Compound & Symmetry & Method & Remark & Calculated band gap [eV] & experiment \\
\hline
Ga₃Te & R-3m, no. 166 & r2SCAN+rVV10 & - & 0.00 & - \\
double perovskite OsSm₂LiO₆ & - & HSE06 & 4f levels left out & 2.45 & - \\
glaserite-type tripotassium sodium diselenate & - & HSE06 & - & 5.96 & - \\
Mg4Se3S & R3m & HSE06 & - & 3.65 & - \\
calcite-type InBO3 & R-3c & HSE06 & - & 4.70 & band gap 5.3 eV (calcite type, powder) \\
InSrBaSbO₆ & F-43m, no. 216 & r2SCAN & - & 1.93 & - \\
rhombohedral samarium iron nitride & - & r2SCAN & 4f levels left out & 0.00 & - \\
AgKSe₂ & Pmmm, no. 47 & HSE06 & - & 0.00 & - \\
rhombohedral germanium selenide & - & G0W0 with spin-orbit coupling & - & 0.62 & GeSe (orthorhombic, Pnma): band gap 1.16 eV \\
Sc2Pt & Pnma & r2SCAN & - & 0.00 & - \\
NaSrAsS4 & Ama2 & HSE06 & - & 2.75 & - \\
Zn₄TeSe₃ & I-42m, no. 121 & HSE06 & - & 2.24 & - \\
chlorotrifluoromethane (CClF₃) & Cmc2₁, no. 36 & HSE06 & - & 8.31 & - \\
Zr₂ON₂ & C2/m, no. 12 & HSE06 & - & 2.89 & - \\
theta-alumina & - & GW (G0W0@r2SCAN) & - & 8.07 & band gap 7.4 eV (θ) \\
Ruddlesden-Popper Zr₂Ba₃S₇ & I4/mmm, no. 139 & HSE06 & - & 1.27 & Zr2Ba3S7 (P42/mnm): band gap 1.28 eV (single crystal, 295 K, photoluminescence peak) \\
FeCdLiF₆ & P-31c, no. 163 & HSE06 & - & 5.23 & - \\
ZnCd₇Te₈ & F-43m, no. 216 & HSE06 & - & 1.61 & - \\
zirconium trisulfide (ZrS₃) & P2₁/m, no. 11 & HSE06 & - & 1.98 & optical gap 2.2 eV (ZrSe3 type, optical absorption) \\
BaLiN & Pnma, no. 62 & r2SCAN & - & 0.91 & - \\
BeHg₃S₄ & I-42m, no. 121 & HSE06 & - & 1.38 & - \\
KTlSe3 & P21/c & HSE06 & - & 1.51 & - \\
chondrodite Mg₅Si₂O₈F₂ & - & HSE06 & - & 7.08 & - \\
magnesium thioaluminate (MgAl₂S₄) & R-3m, no. 166 & HSE06 & - & 2.98 & MgAl2S4 (Pnma): band gap 4.33 eV (single crystal, 13 K, optical absorption) \\
In₂SrP₂ & P6₃/mmc, no. 194 & DD-RSH-CAM with spin-orbit coupling & - & 1.02 & - \\
Ba₃P₄ & Fdd2, no. 43 & HSE06 & - & 1.11 & - \\
Al₂CS & R-3m, no. 166 & HSE06 & - & 2.31 & - \\
AlSrIO₆ & P-31c, no. 163 & HSE06 & - & 4.98 & - \\
Sr₃P₁₄ & P2₁/c, no. 14 & HSE06 & - & 2.54 & - \\
Ca8As5Br & I-4 & r2SCAN+rVV10 & - & 1.84 & - \\
Y₂GeP & Cmcm, no. 63 & r2SCAN & - & 0.00 & - \\
barium arsenate (Ba₃(AsO₄)₂) & R-3m, no. 166 & HSE06 & - & 6.33 & - \\